crystal & space group & case & functional & result & observed \\
\hline
Ba2TiSnO6 & Amm2 & uniaxially strained by +2.4% along [001], zero transverse strain & PET-MAD-S 1.6 (machine-learned potential) & strain-induced change in total energy 5.359 meV atom⁻¹; applied uniaxial stress (σ > 0 for tension) 5.122 GPa & - \\
Sc2In & P6_3/mmc & biaxially strained by -3.6% in the (10-10) plane & r²SCAN & length of lattice vector c 6.062 Å; ρ_calc 5.129 g/cm3; average nearest-neighbour interatomic distance 2.932 Å; shortest In nearest-neighbour distance 2.882 Å; largest In–ligand distance in the first coordination shell 3.423 Å; lattice strain perpendicular to the (10-10) planes 2.910 % & unstrained Sc2In (P63/mmc): a = 5.05, c = 6.3 Å (powder) \\
Ga2Al3As5 & I-4m2 & +0.8% biaxial strain in the (001) plane & revPBE+D3(BJ) & calculated VBM–CBM gap 1.23 eV & - \\
YAlBN3 & P3m1 & - & LDA & electron effective mass 0.32 m0 & - \\